Computed values

HSE06 run on AlRu2B2 (space group P4/mbm) finished: computed bandgap energy = 0.00 eV
r2SCAN run on monoclinic Ag₃KCs₂C₆ (space group C2/m, monoclinic) finished: m_h* (harmonic average over directions) = 1.007 mₑ, highest phonon frequency at q = 0 for the cell used in the calculation = 2010 1/cm, mixing energy relative to CsAgC₂ and KAgC₂ in the P4/mmm structure = 11.01 meV atom⁻¹
r2SCAN run on cubic ordered Sn₀.₁₂₅Si₀.₈₇₅ (space group P4̄3m, cubic) finished: κ_l,avg (300 K) = 49.76 W m⁻¹ K⁻¹, average lattice thermal conductivity of the isotopically pure crystal at 300 K = 55.55 W m⁻¹ K⁻¹
rev-vdW-DF2 run on Ta3W2Mo (space group P4/mmm) finished: heat of formation = -0.13 eV/atom
rVV10 run on HfZrSnTe6 (space group P3m1) (remark: without LO-TO splitting) finished: highest-frequency Γ mode without LO–TO splitting = 200 1/cm
PBEsol run on tetragonal Ga₂AlCo₂Ir (space group I4mm, tetragonal) finished: average volume per atom = 12.2 Å3/atom
TM run on rhombohedral TlAcSe₂ (space group R3̄m, rhombohedral) finished: average volume per atom = 33.6 Å3/atom
LDA run on orthorhombic La₂BaO₄ (space group Cmcm, orthorhombic) (remark: doubtful: it includes the strain energy of another functional's geometry) finished: heat of formation = -3.49 eV/atom
PET-OMAD-S (machine-learned potential) run on tetragonal GaIn₂Zr (space group I4/mmm, tetragonal) (remark: without LO-TO splitting) finished: highest-frequency Γ mode without LO–TO splitting = 186 1/cm
PET-OMAD-S+D3(BJ) (machine-learned potential) run on trigonal GaBP₂ (space group P3m1, trigonal), +3% biaxial strain parallel to (0001) finished: softest optical mode frequency at q = 0 (negative if unstable) = 63.23 1/cm
RPA@r²SCAN run on RuIr3 (space group P-6m2) (remark: doubtful: it includes the strain energy of another functional's geometry) finished: heat of formation = 0.00 eV/atom
PET-OMat-S (machine-learned potential) run on tetragonal Al₄FeMn₃ (space group P4/mmm, tetragonal) (remark: doubtful: it relaxed to a cell whose proportions differ from the given one's by over 8%) finished: softest optical mode frequency at q = 0 (negative if unstable) = 110.5 1/cm
PBEsol run on hexagonal ordered Ba₀.₅Ca₀.₅ (space group P6₃/mmc, hexagonal), lattice parameters set to BaSr values (remark: doubtful) finished: 300 K lattice-scattering resistivity in the basal plane = 64.03 uOhm cm, c-axis resistivity due to electron-phonon scattering at 300 K = 66.33 uOhm cm, λ_e-ph = 0.256, electron mean free path (EMFP) at 300 K = 5.161 nm
GLLB-SC run on monoclinic Be₃CdS₂Te₂ (space group Pm, monoclinic) finished: m_e* = 0.26 mₑ
r²SCAN+D3(BJ) run on rhombohedral VTa₂TiC₃ (space group R3m, rhombohedral) finished: average volume per atom = 11.4 Å3/atom
SevenNet-0 (machine-learned potential) run on hexagonal InZr₄SiC₂ (space group P6̄m2, hexagonal) finished: average volume per atom = 17.5 Å3/atom
LDA run on tetragonal titanium monoselenide (TiSe) (space group P4/mmm, tetragonal) finished: average volume per atom = 15.6 Å3/atom [experimental value: TiSe (P63/mmc): volume 17.06 Å³/atom (diffraction)]
PET-MAD-S 1.6 (machine-learned potential) run on orthorhombic Sn₂AgTe₃ (space group Immm, orthorhombic) finished: softest optical mode frequency at q = 0 (negative if unstable) = 18.94 1/cm
r2SCAN run on TaTi3C4 (space group Pm-3m) finished: average volume per atom = 10.4 Å3/atom
r²SCAN+SOC run on orthorhombic Cs₂GeP₂ (space group Ibam, orthorhombic) finished: computed min. direct gap = 1.922 eV
HSE12s run on tetragonal Pd₃CaB (space group P4mm, tetragonal) finished: computed bandgap energy = 0.00 eV
LDA run on hexagonal rubidium phosphide (Rb₃P) (space group P6/mmm, hexagonal) finished: average volume per atom = 49.9 Å3/atom
r2SCAN run on NaYIn2Br6 (space group R3) finished: heat of formation = -1.63 eV/atom
PET-OMat-S (machine-learned potential) run on cadmium germanium phosphide chalcopyrite, +1% biaxial strain parallel to (001) finished: strain energy per atom = 1.344 meV atom⁻¹, average in-plane stress (tensile positive) = 0.905 GPa
PBEsol run on triclinic SnAgBaNaTeS₃ (space group P1, triclinic) finished: aggregate shear-wave velocity V_S = 1.612 km s⁻¹, Debye characteristic temperature from elastic data = 179.5 K
PBEsol run on trigonal W₂InYO₈ (space group P3̄m1, trigonal) finished: C13 = 19.07 GPa, C33 = 36.99 GPa, C44 = 8.02 GPa, VRH Poisson's ratio = 0.340, v_L (polycrystal) = 3.125 km s⁻¹, aggregate shear-wave velocity V_S = 1.537 km s⁻¹
r2SCAN run on β-silicon nitride, +3.38% shear, axes [0001] and [112̄0] finished: strain energy per atom = 4.052 meV atom⁻¹, shear component of the stress tensor = 3.692 GPa
PBEsol run on monoclinic SrBaH₃Br (space group C2/m, monoclinic) finished: static dielectric constant κ = 11.4
LAK run on tetragonal ordered La₂YSn₀.₅Si₀.₅C (space group I4/mmm, tetragonal) (remark: doubtful: the cell and its end members may not have kept one structure) finished: mixing energy relative to Y₆SnSiC₂ and La₆SnSiC₂ in the Fm3̄m structure = 36.60 meV atom⁻¹
HSE06 run on MoNiRu (space group P-6m2) finished: C13 = 201.3 GPa, C33 = 402.4 GPa, C44 = 21.29 GPa, VRH Poisson's ratio = 0.419, v_L (polycrystal) = 5.702 km s⁻¹, aggregate shear-wave velocity V_S = 2.129 km s⁻¹
PET-OMAD-S (machine-learned potential) run on 3R β-CuCNS (space group R3m) finished: Hill shear modulus = 17.29 GPa, Young's modulus (Voigt–Reuss–Hill average) = 46.82 GPa, C11 = 59.65 GPa, C12 = 31.27 GPa, C13 = 37.96 GPa, C33 = 224.3 GPa
PET-OMat-S (machine-learned potential) run on BeCu2SiTe4 (space group I-4) finished: Hill shear modulus = 28.93 GPa, Young's modulus (Voigt–Reuss–Hill average) = 73.53 GPa, C11 = 79.05 GPa, C12 = 40.73 GPa, C13 = 40.90 GPa, C33 = 78.42 GPa